[MACE-MPA-0+D3(BJ) (machine-learned potential)] Al₂MgS₂Se₂ in R3̄m, #166, ε_biax = -0.8% in the (0001) plane: cell volume per atom = 21.9 A^3/atom
[DFT (PBEsol)] CdGeMgO₆Si in R3, #146: cell volume per atom = 10.1 A^3/atom
[MACE-MPA-0 (machine-learned potential)] HfO₄Zr in Pmmn, #59, ε_biax = +2.4% in the (001) plane: cell volume per atom = 12.0 A^3/atom
[SevenNet-0 (machine-learned potential)] PdNiGe in P4/nmm: cell volume per atom = 13.9 A^3/atom
[MACE-MPA-0 (machine-learned potential)] CN₂Nb₆ in P312, #149: cell volume per atom = 13.9 A^3/atom
[PET-OMAD-S (machine-learned potential)] Ge₃Ir₂Ni₂Si in Pm, #6, ε_biax = +1% in the (001) plane: cell volume per atom = 14.0 A^3/atom
[DFT (LDA)] Ga₃In₅Se₅Te₃ in Cm, #8: cell volume per atom = 28.7 A^3/atom
[MACE-MPA-0 (machine-learned potential)] CuMnO₁₂Ti₂Y₄ in P1̄, #2, ε_biax = -1.5% in the (001) plane: cell volume per atom = 11.8 A^3/atom
[DFT (PBE)] NaCl-type CHf: cell volume per atom = 12.5 A^3/atom
[PBE+U] Ca₂Mn₂O₆Sr in I4/mmm, #139: cell volume per atom = 13.2 A^3/atom
[DFT (PBEsol)] Te3MoO12 in Im-3m (remark: doubtful): cell volume per atom = 13.5 A^3/atom
[PET-OMat-S (machine-learned potential)] HfSi₄TaZr₂ in Pmm2, #25: cell volume per atom = 17.5 A^3/atom
[DFT (r2SCAN)] MgS₈Y₄Zn in F4̄3m, #216, -0.75% strain applied along the [111] axis: cell volume per atom = 24.0 A^3/atom
[SevenNet-l3i5 (machine-learned potential)] MgNb₂O₈Sn in Amm2, #38: cell volume per atom = 14.4 A^3/atom
[PET-OMat-S (machine-learned potential)] Al in Fm-3m, at 6 GPa: cell volume per atom = 15.4 A^3/atom; vs experiment: Al (Fm-3m) at ambient pressure: volume 16.60 Å³/atom (diffraction)
[DFT (PBEsol)] MoO₆W in Pmm2, #25, ε_biax = +1% in the (010) plane: cell volume per atom = 14.2 A^3/atom
[MACE-MPA-0 (machine-learned potential)] Nb3RuN4 in P3m1, +1.5% biaxial strain in the (0001) plane (remark: doubtful: it relaxed to a cell whose proportions differ from the given one's by over 8%): cell volume per atom = 11.4 A^3/atom
[DFT (PBE)] ErI₆K₃ in Fm3̄m, #225: cell volume per atom = 51.5 A^3/atom
[DFT (LDA)] ZnGeN2 in P3m1: cell volume per atom = 11.3 A^3/atom; vs experiment: ZnGeN2 (Pna21): volume 11.40 Å³/atom (diffraction)
[MACE-MPA-0 (machine-learned potential)] ZrGeN2 in P4/mmm: cell volume per atom = 12.3 A^3/atom
[DFT (PBEsol)] Cs3BiSbBr9 in P3m1: cell volume per atom = 37.6 A^3/atom
[r²SCAN+D3(BJ)] BrCl₂Sb₃Zn₆ in P31m, #157: cell volume per atom = 27.3 A^3/atom
[PBEsol+D3] OZn in P4/nmm, #129: cell volume per atom = 12.1 A^3/atom; vs experiment: OZn (P63mc): volume 11.80 Å³/atom (diffraction)
[DFT (PBE)] Ag₆InSn in Pmm2, #25, ε_biax = +1.5% in the (100) plane: cell volume per atom = 20.2 A^3/atom